DFT results

Crystal & Symmetry & System & expt. & Functional & Remark & Result \\
\hline
SrCu$_4$Sn$_2$ & I4/mcm & - & - & PET-OMAD-S (machine-learned potential) & - & V/N 18.0 Å³/atom \\
Ca$_3$Gd$_4$O$_9$ & R3 & Ca-site Bi (Bi$_{\mathrm{Ca}}$) (site 3 of 3), 1-in-6 replacement & - & PBEsol & - & net magnetic moment of the simulation cell (spin only) 57 Bohr magnetons; largest on-site spin moment 6.850 Bohr magnetons \\
CuInSe$_2$ & I$\bar{4}$2m & - & CuInSe2 (I-42d): formation enthalpy = -200 kJ/mol & MS2 & - & enthalpy of formation -0.33 eV atom⁻¹ \\
Y$_2$ScTe$_2$ & P4/mbm & (101) surface, film 12.4 angstroms in thickness & - & HSE12s & - & electron work function 3.24 eV \\
Y$_5$P$_4$S & I4/m & (100) surface, film 8.8 angstroms in thickness & - & r²SCAN & - & electron work function 3.34 eV \\
Pb$_3$Ga$_3$Ge$_2$SbO$_{14}$ & P321 & neutral missing Ga atom (V$_{\mathrm{Ga}}$), 46-atom supercell, elemental reference states & - & HSE06 & - & defect formation energy 8.98 eV \\
SrRuAgP & P4/nmm & (100) surface, 7.9 Å film & - & r²SCAN & - & DOS near E$_F$ (about ±0.2 eV) 0.586 states/eV per atom \\
Ag3CuAl2 & - & (110) film, about 9 Å thick (on the ordered crystal's own axes), with Au for the outermost Ag & - & BEEF-vdW & - & electron work function 4.66 eV \\
Y$_4$N$_2$STe$_2$ & C2/m & neutral missing Te atom (V$_{\mathrm{Te}}$), 27-atom supercell, elemental reference states & - & SevenNet-l3i5 (machine-learned potential) & - & defect formation energy 2.43 eV \\
SrPb$_3$Sb$_2$O & Imm2 & - & - & r²SCAN & - & enthalpy of formation -0.73 eV atom⁻¹ \\
Zn$_3$SeTe$_2$ & P6$_3$mc & (10$\bar{1}$0) surface, film 3.6 angstroms in thickness & - & HSE06 & - & ionisation energy 5.89 eV \\
ScHfZn$_2$ & P4/mmm & - & - & PBEsol & - & second-order elastic constant C$_{13}$ 89.54 GPa; second-order elastic constant C$_{33}$ 129.1 GPa; second-order elastic constant C$_{44}$ 79.93 GPa; VRH Poisson's ratio 0.302; longitudinal sound velocity v$_l$ (polycrystalline) 4.445 km s⁻¹; v$_t$ (polycrystal) 2.366 km s⁻¹ \\
Mg$_3$Au$_2$In & Pmc2$_1$ & - & - & HISS & - & DOS near E$_F$ (about ±0.4 eV) 0.243 states/eV per atom \\
RbTl3I4 & Cmmm & - & - & r²SCAN & - & lattice parameter along the a axis 10.10 Å; b-axis lattice constant 14.28 Å; c lattice constant 5.047 Å \\
Co$_3$PdNi$_2$ & P3m1 & - & - & PBEsol & - & lowest optical phonon frequency at Γ (imaginary shown as negative) 72.52 cm^-1 \\
W2N3 & - & O substituting for N (3-fold site) in a sheet, 1 in 21 & - & HSE06 & - & electron work function 7.44 eV \\
V$_5$Se$_4$ & I4/m & vanadium-site Rh (Rh$_{\mathrm{V}}$) (12-fold site), 1-in-15 replacement & - & r²SCAN & - & substitutional energy 1.20 eV \\
MgNiN & P4/mmm & (110) surface, film 11.0 angstroms in thickness & - & r²SCAN & doubtful & surface energy per unit area 0.90 J m-2 \\
As3Se4 & R-3m & sheet, 1 layer & - & r2SCAN+D3(BJ) & - & enthalpy of formation 0.05 eV atom⁻¹ \\
Hf$_6$In$_2$N & P$\bar{3}$m1 & (0001) surface, film 5.1 angstroms in thickness & - & HSE06 & - & computed band-gap energy 0.00 eV \\
α-Cu$_3$V$_2$O$_8$ & P$\bar{1}$ & vanadium-site Ru (Ru$_{\mathrm{V}}$), 1-in-4 replacement & undoped Cu3V2O8 (P-1): band gap = 2.18 eV (powder, diffuse reflectance) & r²SCAN & doubtful & computed largest gap near E$_F$ 0.425 eV; computed energy separation between the highest filled and lowest empty states 0.000 eV \\
Nb$_2$TiMoC$_4$ & I$\bar{4}$m2 & Mo-site Hf (Hf$_{\mathrm{Mo}}$), 1-in-4 replacement & - & r²SCAN & - & substitutional energy -2.48 eV \\
In$_2$Te$_5$ & Cmc2$_1$ & - & - & PET-OMAD-S+D3(BJ) (machine-learned potential) & - & modulus of rigidity (Hill average) 14.85 GPa; VRH Young's modulus 38.41 GPa; highest Gamma-point phonon wavenumber of the calculated cell 200.5 cm^-1; VRH Poisson's ratio 0.293 \\
wurtzstannite Cu$_2$ZnSnS$_4$ & - & Sn-site Ta (Ta$_{\mathrm{Sn}}$), 1-in-4 replacement & - & r2SCAN+rVV10 & doubtful: it includes the strain energy of another functional's geometry & substitutional energy -0.54 eV \\